C4H3KO4 (Pbcm): theory against experiment

Volume: calculated: r2SCAN+rVV10 11.2 Å³/atom | lab: 11.52 Å³/atom (15 K, diffraction); 11.51 Å³/atom (25 K, diffraction)